Computed values

Within WC, MoRu (space group No. 166) is found to have a calculated bandgap of 0.00 eV. Experimentally, Mo0.5Ru0.5 (alloy) has a band gap of 0 eV (a metal, no gap).

Co₄IrTa (space group No. 216) was studied in mBEEF, where its calculated bandgap equals 0.00 eV.

Within B3LYP, Rb2CsYF6 (space group Fm-3m) is found to have a calculated bandgap of 7.45 eV.

Ag₈In₃Sb (space group No. 160) was studied in DFT-r2SCAN, where its calculated bandgap equals 0.00 eV.

Within DFT (LDA), HfMgN₂ (space group No. 156) is found to have a calculated bandgap of 2.32 eV.

Within r²SCAN+D3(BJ), F₄V (space group No. 14) (spins alternating (001) planes) is found to have a calculated bandgap of 1.48 eV.

Within DFT-HSE06, AlBi₂Sr (space group No. 123) is found to have a calculated bandgap of 0.00 eV.

Within DFT-r2SCAN, CHf₂Sn MAX phase (space group No. 194) is found to have a calculated bandgap of 0.00 eV.

Within DFT-r2SCAN, Sr3Cr2N8 (space group R-3m) is found to have a calculated bandgap of 0.00 eV.

Mo₂S₂Se₂Te₂W (space group No. 156) (-1% biaxial strain in the (0001) plane) was studied in PBE0, where its calculated bandgap equals 0.66 eV.

1T-HfSe2 (space group P-3m1) (+4.5% uniaxial strain along [1-100]) was studied in r²SCAN+D3(BJ), where its calculated bandgap equals 0.79 eV. In experiments on unstrained HfSe2 (1T octahedral layered, P-3m1), the band gap is 1.13 eV.

GaMg₄Pt₂Sn (space group No. 187) (+1% uniaxial strain along [1-100]) was studied in DFT-HSE06, where its calculated bandgap equals 0.00 eV.

Within PBEsol+DMFT, Ge₂MnVZr₂ (space group No. 115) is found to have a calculated bandgap of 0.00 eV.

Within DFT-r2SCAN, HfTiFe3Sb2 (space group R3m) is found to have a calculated bandgap of 0.87 eV.

AsLuSb (space group No. 129) (on the lattice of CeAsSb) was studied in HSE12s+SOC, where its calculated bandgap equals 0.00 eV.

NiTa2O6 (space group Cmmm) was studied in DFT-HSE06 (remark: not the ground state), where its calculated bandgap equals 2.98 eV.

Within HSE06+D3(BJ), S₄SeZr (space group No. 10) is found to have a calculated bandgap of 1.36 eV.

N₅Sn₂Ti₃ (space group No. 12) (-3% biaxial strain in the (010) plane) was studied in DFT-HSE06, where its calculated bandgap equals 0.00 eV.

Al₄Pt₂TiW (space group No. 25) (-2% biaxial strain in the (001) plane) was studied in DFT-HSE06, where its calculated bandgap equals 0.00 eV.

Within DFT-HSE06, Rh7Cd (space group Fm-3m) (on the lattice of Rh7In) is found to have a calculated bandgap of 0.00 eV.

Cs₃CuPRb₂Sb (space group No. 160) was studied in evGW@r²SCAN, where its calculated bandgap equals 2.14 eV.

Within DFT-PBEsol, AuNaO₂ (space group No. 12) is found to have a calculated bandgap of 1.17 eV.

AlN₅Sc₄ (space group No. 87) was studied in DFT-r2SCAN, where its calculated bandgap equals 0.68 eV.

Au₂MgS₂Se₂Si (space group No. 5) was studied in DFT-HSE06 (remark: doubtful: it relaxed to a cell whose proportions differ from the given one's by over 8%), where its calculated bandgap equals 3.26 eV.

Hf3Pd (space group Pm-3n) was studied in HSE03, where its calculated bandgap equals 0.00 eV.

CrRu₅ (space group No. 65) was studied in DFT-r2SCAN, where its calculated bandgap equals 0.00 eV.

brookite O₂Ti (space group No. 61) (+3.38% shear strain between [001] and [010]) was studied in GLLB-SC, where its calculated bandgap equals 4.41 eV. Experiment gives unstrained O2Ti (brookite, Pbca) a band gap of 3.0 eV.

As2SO5 (space group Cm) (at 5 GPa) was studied in CAM-B3LYP, where its calculated bandgap equals 6.64 eV.

Nb6Mo5Co (space group Immm) was studied in DFT-PBEsol, where its calculated bandgap equals 0.00 eV.

Within DFT-HSE06, Al₃Cu₃Ru (space group No. 160) (+2% uniaxial strain along [11-20], other dimensions held) is found to have a calculated bandgap of 0.00 eV.

Within DFT-HSE06, MoNbS₄ (space group No. 164) is found to have a calculated bandgap of 0.00 eV.

Within SCAN, Al₄LaSc (space group No. 51) is found to have a calculated bandgap of 0.00 eV.